DFT results

Within MACE-MPA-0 (machine-learned potential), tetragonal NaTlI2 (P4/mmm, no. 123) (remark: without LO-TO splitting) is found to have an ω_max(Γ) of 117 1/cm.

Within PBEsol, Cs2TiCl6 (Fm-3m) (remark: without LO-TO splitting) is found to have an ω_max(Γ) of 326 1/cm.

CuPt-ordered InGaSb2 was studied in PBEsol (remark: without LO-TO splitting), where its ω_max(Γ) equals 206 1/cm.

cubic ZrO2 (at a pressure of 6 GPa) was studied in PET-OMat-S (machine-learned potential) (remark: without LO-TO splitting), where its ω_max(Γ) equals 567 1/cm. In the lab, ZrO2 (monoclinic, P21/c) at ambient pressure shows a highest zone-centre phonon of 753 cm⁻¹ (powder, Raman spectroscopy).

Within PBE, low quartz (SiO2) (remark: without LO-TO splitting) is found to have an ω_max(Γ) of 1128 1/cm. Measurements on it find a highest zone-centre phonon of 1157 cm⁻¹ (1.5 K, infrared reflectivity fit).

hexagonal Li3P (P63/mmc, no. 194) (+3% biaxial strain in (0001), no Poisson relaxation) was studied in r2SCAN (remark: without LO-TO splitting), where its ω_max(Γ) equals 488 1/cm.

Within MACE-MPA-0 (machine-learned potential), PbZrO3 (P4mm) (+0.75% biaxial strain in the (001) plane) (remark: without LO-TO splitting) is found to have an ω_max(Γ) of 546 1/cm.

Within MACE-MPA-0 (machine-learned potential), wurtzite MgTe (remark: without LO-TO splitting) is found to have an ω_max(Γ) of 241 1/cm.

anatase HfO2 (biaxially strained by +0.5% in the (001) plane) was studied in PBEsol (remark: without LO-TO splitting), where its ω_max(Γ) equals 644 1/cm. In the lab, unstrained HfO2 (P21/c) shows a highest zone-centre phonon of 773 cm⁻¹ (Raman scattering).

hexagonal ZrSiC2 (P63mc, no. 186) (uniaxial strain ∥ [0001]: -1.5%) was studied in r2SCAN (remark: without LO-TO splitting), where its ω_max(Γ) equals 840 1/cm.

Within MACE-MPA-0 (machine-learned potential), tetragonal CoNiIn2 (P4/mmm, no. 123) (biaxially strained by -2.4% in the (001) plane) (remark: without LO-TO splitting) is found to have an ω_max(Γ) of 182 1/cm.

Within PET-OMat-S+D3(BJ) (machine-learned potential), hexagonal WMoO4 (P-6m2, no. 187) (-3% biaxial strain in (0001), no Poisson relaxation) (remark: without LO-TO splitting) is found to have an ω_max(Γ) of 775 1/cm.

Within SevenNet-0 (machine-learned potential), monoclinic Mg2GeSiN4 (Pc, no. 7) (remark: without LO-TO splitting) is found to have an ω_max(Γ) of 854 1/cm.

Within MACE-MPA-0 (machine-learned potential), tetragonal NaLaPb2O6 (P4/mmm, no. 123) (remark: without LO-TO splitting) is found to have an ω_max(Γ) of 600 1/cm.

Within GFN1-xTB (tight binding), GeSi7 (Pmm2) (remark: without LO-TO splitting) is found to have an ω_max(Γ) of 442 1/cm.

Within MACE-MPA-0 (machine-learned potential), orthorhombic HfZr2SiO8 (Cmm2, no. 35) (remark: without LO-TO splitting) is found to have an ω_max(Γ) of 776 1/cm.

Within PBEsol, B2 NiAl (Pm-3m) (remark: without LO-TO splitting) is found to have an ω_max(Γ) of 303 1/cm.

cubic Mg2Sn (at a pressure of 3 GPa) was studied in PBEsol (remark: without LO-TO splitting), where its ω_max(Γ) equals 256 1/cm. In experiments on Mg2Sn (antifluorite, Fm-3m) at ambient pressure, the highest zone-centre phonon is 221 cm⁻¹ (ceramic, 300 K, Raman spectroscopy).

SnGe (F-43m) was studied in PBE (remark: without LO-TO splitting), where its ω_max(Γ) equals 219 1/cm.

tetragonal TiZrCN (P4/mmm, no. 123) (uniaxial strain ∥ [100]: +1.5%) was studied in r2SCAN (remark: without LO-TO splitting), where its ω_max(Γ) equals 588 1/cm.

An isolated sheet of MoS2 was studied in PBEsol (remark: without LO-TO splitting), where its ω_max(Γ) equals 473 1/cm.

Within MACE-MPA-0 (machine-learned potential), tetragonal BaNi2PbSi (I4mm, no. 107) (remark: without LO-TO splitting) is found to have an ω_max(Γ) of 327 1/cm.

Within PBE, hexagonal InN (biaxially strained by -1% in the (10-10) plane) (remark: without LO-TO splitting) is found to have an ω_max(Γ) of 547 1/cm. When InN (F-43m) is measured, the highest zone-centre phonon is 457 cm⁻¹ (film, Raman scattering).

Within PET-OMat-S+D3(BJ) (machine-learned potential), Ga2S2Te (I41md) (at 1 GPa) (remark: without LO-TO splitting) is found to have an ω_max(Γ) of 388 1/cm.